Computed values

B2 ZrRu (Pm-3m) by r2SCAN → atomic volume 17.3 Å³/atom; vs experimental value: volume = 17.16 Å³/atom (diffraction)
AlB2-type BaGa2 (P6/mmm) by PBE → atomic volume 29.5 Å³/atom
triclinic Cs₄S₇ (P1) by r2SCAN+rVV10 → atomic volume 33.7 Å³/atom
monoclinic Ta₅Te₂S₂ (C2/m) by r2SCAN+rVV10 → atomic volume 18.6 Å³/atom
Cs2Pt2Pb (Immm) by PBE → atomic volume 34.5 Å³/atom
HfNF (P21/m) by r2SCAN → atomic volume 12.5 Å³/atom
triclinic dysprosium borate (P1̄) by r2SCAN → atomic volume 10.1 Å³/atom
half-Heusler titanium cobalt antimonide by r2SCAN+rVV10 → atomic volume 16.6 Å³/atom
CsCdPO4 (I-4) by r2SCAN+rVV10 → atomic volume 20.0 Å³/atom; vs experimental value: CsCdPO4 (P21): volume = 17.27 Å³/atom (100 K, diffraction)
monoclinic Al₄CON₂ (Pm) by HSE06 → atomic volume 10.7 Å³/atom
cubic Al₇Cu₁₆Sc₆ (Fm3̄m) by r2SCAN → atomic volume 14.5 Å³/atom
NiAs-type SnPt (P6₃/mmc) by r2SCAN → atomic volume 20.3 Å³/atom; vs experimental value: volume = 19.78 Å³/atom (diffraction)
monoclinic mercury(II) molybdate (C2/c) by r2SCAN+D4 → atomic volume 13.6 Å³/atom; vs experimental value: volume = 13.58 Å³/atom (diffraction)
orthorhombic germanium monoxide (Pnma) by vdW-DF3-opt2 → atomic volume 16.0 Å³/atom
hexagonal sodium orthoborate (P6₃/m) by r2SCAN → atomic volume 12.1 Å³/atom; vs experimental value: Na3BO3 (P21/c): volume = 12.18 Å³/atom (diffraction)
tetragonal InPb₂Br₅ (I4/mcm) by r2SCAN+rVV10 → atomic volume 30.6 Å³/atom
monoclinic PtTe₅ (P2/m) by r2SCAN+D4 → atomic volume 29.4 Å³/atom
orthorhombic RhSb (Pnma) by PBEsol → atomic volume 18.2 Å³/atom; vs experimental value: volume = 18.26 Å³/atom (diffraction)
RbAu4Sn5 (I-4) by r2SCAN → atomic volume 29.2 Å³/atom
half-Heusler MnIrSb (F-43m) by r2SCAN → atomic volume 19.1 Å³/atom
MgTeO3 (R-3) by HSE06+D3 → atomic volume 14.2 Å³/atom
monoclinic Ga₂NaF₇ (C2) by r2SCAN → atomic volume 11.7 Å³/atom
orthorhombic Al₂Ba₃Si₂ (Immm) by r2SCAN → atomic volume 31.7 Å³/atom; vs experimental value: volume = 29.86 Å³/atom (diffraction)
tetragonal lead chromate (I4₁/a) by r2SCAN+rVV10 → atomic volume 13.7 Å³/atom; vs experimental value: PbCrO4 (P21/c): volume = 14.62 Å³/atom (diffraction)
monoclinic Sm₂O₆S (C2/c) by r2SCAN → atomic volume 12.5 Å³/atom
cubic CrV (Pm3̄m) by r2SCAN → atomic volume 12.8 Å³/atom
tetragonal AuBa (I4₁/amd) by PBE → atomic volume 34.4 Å³/atom; vs experimental value: AuBa (Pnma): volume = 32.83 Å³/atom (diffraction)
rhombohedral Ag₄Pd₉Ba₄ (R3̄m) by r2SCAN → atomic volume 21.8 Å³/atom
hexagonal MgRa₃S₃Br₂ (P6₃/mcm) by r2SCAN → atomic volume 29.8 Å³/atom
tetragonal Ir₂AcB₂ (I4/mmm) by r2SCAN → atomic volume 16.5 Å³/atom
K2HfI6 (R-3) by rev-vdW-DF2 → atomic volume 40.7 Å³/atom
orthorhombic Zr₃ScYTe (Cmcm) by r2SCAN → atomic volume 24.5 Å³/atom